Calculated properties

* BC8 silicon, -2% equibiaxial strain in (001): DFT-PBEsol (remark: metallic, and in good metals electrons carry most of the heat; the lattice part leaves out scattering by electrons, so may be too high) softest optical mode frequency at q = 0 (negative if unstable) 141.0 1/cm, directionally averaged lattice thermal conductivity κL at 300 K 7.589 W/m·K, mean κ_lat of the monoisotopic crystal at T = 300 K 7.649 W/m·K; vs experiment: unstrained Si (Ia-3): thermal conductivity 20 W/(m K) (polycrystal, 300 K, measured total)
* AuSiAs (space group R3m): DFT-r2SCAN (remark: doubtful) mh* (harmonic average over directions) 0.259 m0